hexagonal antiperovskite Ba3NBi by RPBE → volume 37 Å³ per atom
Au3Bi3In2Sn (space group P3m1) by PET-OMAD-S (machine-learned potential) → volume 26 Å³ per atom
CaBi2 (space group Cmcm) by DFT-r2SCAN → volume 31 Å³ per atom; vs experiment: volume = 30.82 Å³/atom (diffraction)
Fe2TeSe3 (space group Pm) by DFT (LDA) → volume 17 Å³ per atom
Si7Ge (space group P-43m) by GFN1-xTB (tight binding) → volume 22 Å³ per atom
wurtzite SiGe (space group P63mc) by DFT-r2SCAN → volume 21 Å³ per atom
TiTa2 (space group P-3m1) by SevenNet-0 (machine-learned potential) → volume 18 Å³ per atom
Ni3O4 (space group Fd-3m) by SevenNet-0 (machine-learned potential) → volume 10 Å³ per atom
GaAlSb2 (space group P-4m2) by PET-OMat-S (machine-learned potential) → volume 30 Å³ per atom
Mg2CdHg2S5 (space group I-4m2) by SevenNet-l3i5+D3(BJ) (machine-learned potential) → volume 24 Å³ per atom
tantalum phosphide (space group I41md) by DFT-PBE → volume 16 Å³ per atom
CuZnH3 (space group Pm-3m) by RPBE → volume 9 Å³ per atom